Benchmark for C6H14Cl2N2O2Zn (P-1)

Volume
- calculated, r2SCAN+rVV10: 10.24 Å³/atom
- calculated, rVV10: 10.43 Å³/atom
- experiment: 11.14 Å³/atom (150 K, diffraction)